DFT results

Q: What does PBE give for the (001) facet of BPd3 (space group Pnma) (12.1 Å film)?
A: The N(E) within ~0.2 eV of E_F is 0.381 states/eV per atom.

Measurements on CTa (phase not stated) find a mean surface energy of 1.29 J/m² (1373 K).
Q: What does WC give for the (001) facet of rock-salt CTa (space group Fm-3m) (6.7 Å film) (remark: doubtful: it includes the strain energy of another functional's geometry)?
A: The surface energy is 1.82 J/m².

Task: estimate the revPBE+D3(BJ) result for K3P (space group P63/mmc).
Answer: calculated direct gap E_g,dir 0.450 eV

Task: estimate the PBE result for HfO8Ti2Zr (space group I-4).
Answer: static dielectric constant κ 30.2

Task: estimate the WC result for the (100) facet of ordered HgS0.8Se0.2 (space group I-4m2) (6.3 Å film).
Answer: calculated direct gap E_g,dir 1.102 eV

Q: What does MACE-MPA-0+D3(BJ) (machine-learned potential) give for a neutral Se vacancy (site 6 of 6) in Hf2SSe3 (space group P3m1) (36-atom cell, from the pure elements)?
A: The defect formation enthalpy ΔH_f is 3.10 eV.

As measured, Cd2P2Sr (P-3m1) has a band gap of 1.29 eV (a direct gap, at 298 K, by photoluminescence, on a powder).
Task: estimate the HSE06@PBE result for the (0001) facet of Cd2P2Sr (space group P-3m1) (7.3 Å film).
Answer: calculated direct gap E_g,dir 1.407 eV

Task: estimate the r2SCAN result for the (010) facet of PtSi2Ti (space group Pmn2_1) (16.4 Å film).
Answer: work function φ 4.13 eV

Task: estimate the PBEsol result for the (001) facet of Na2S (space group Pnma) (12.5 Å film).
Answer: electron affinity (EA) 2.01 eV

Task: estimate the GW (G₀W₀@PBEsol) result for BeZnS2 (space group P-4m2).
Answer: calculated E_g 4.21 eV

Task: estimate the PBEsol result for a neutral vacant Te site (site 2 of 4) in a sheet of AsBrSb4Te4 (20-atom cell).
Answer: calculated occupied-unoccupied gap 0.000 eV and calculated largest energy gap near the Fermi level 0.205 eV

Task: estimate the PBE result for ordered Mg0.5Zn0.5Te (space group Pmn2_1).
Answer: calculated largest energy gap near the Fermi level 1.569 eV and calculated occupied-unoccupied gap 1.569 eV

Task: estimate the PET-OMat-S+D3(BJ) (machine-learned potential) result for ordered In0.75Ga0.25Se (space group P3m1).
Answer: VRH shear modulus G 13.46 GPa, Young's modulus E in the Hill approximation 34.78 GPa, c11 65.89 GPa, c12 23.00 GPa, c13 12.08 GPa and c33 37.60 GPa

Measurements on bulk FRb (Fm-3m) find a band gap of 10.3 eV.
Task: estimate the SCAN result for the (001) facet of rock-salt FRb (space group Fm-3m) (8.6 Å film).
Answer: calculated direct gap E_g,dir 5.716 eV

Q: What does r2SCAN give for CoCu (space group P2/m)?
A: The N(E) within ~0.2 eV of E_F is 0.538 states/eV per atom, the electron spin polarization in an energy window around E_F is -49.64 % and the largest single-site spin moment (m_max) is 1.915 μ_B.

Task: estimate the PBEsol result for Nb replacing Mo (3-fold site) in C3Hf2Mo2 (space group R3m) (1 in 8).
Answer: cell length a 3.128 Å, length of lattice vector c 30.54 Å, average of the 3 shortest interatomic distances from the doping site 2.163 Å and relative change in volume per atom 0.772 %

Q: What does PW91 give for the (110) facet of GeSiW (space group I4mm) (11.5 Å film) (remark: doubtful: it includes the strain energy of another functional's geometry)?
A: The surface energy is 1.90 J/m².

Q: What does PET-OMAD-S+D3(BJ) (machine-learned potential) give for the (010) facet of Al3As4In2P (space group Imm2) (4.1 Å film)?
A: The surface energy is 0.84 J/m².

Task: estimate the PBEsol result for CuPdSn8 (space group C222).
Answer: N(E) within ~0.4 eV of E_F 0.393 states/eV per atom and CuSn4–PdSn4 mixing energy (Ccce endmembers as reference) -2.388 meV atom⁻¹

Task: estimate the PBE result for Bi replacing Al in Al2Ru3Y (space group P6/mmm) (1 in 12) (remark: doubtful: it includes the strain energy of another functional's geometry).
Answer: energy of substitution 2.61 eV

Q: What does r2SCAN+D4 give for the (11-20) surface of InGaAs2 (space group P3m1) (4.2 Å film) (remark: doubtful: it includes the strain energy of another functional's geometry)?
A: The surface energy is 0.52 J/m².

Measurements on Bi2Te3 (R-3m) find a = 4.383, c = 30.487 Å (293 K, maximum-melting composition, slightly Bi-rich) and a density of 7.7 g/cm³ (300 K).
Q: What does PBE+D3(BJ) give for Bi2Te3 (space group R-3m)?
A: The cell length a is 4.386 Å, the length of lattice vector c is 30.27 Å, the crystallographic density D_x is 7.909 g/cm^3, the average nearest-neighbor distance ⟨d_NN⟩ is 3.104 Å and the mean interlayer distance is 10.09 Å.

Task: estimate the MACE-MPA-0 (machine-learned potential) result for FeNi2Pd (space group I4/mmm) (remark: without LO-TO splitting).
Answer: highest-frequency Γ mode without LO–TO splitting 229 cm^-1

Q: What does PBE give for Ga replacing Zn (site 3 of 5) in ordered ZnS0.6Se0.4 (space group Cm) (10% Ga)?
A: The cell length a is 13.15 Å, the cell parameter along the b axis is 3.975 Å, the length of lattice vector c is 9.683 Å, the average of the 4 shortest interatomic distances from the doping site is 2.497 Å and the relative change in volume per atom is 2.435 %.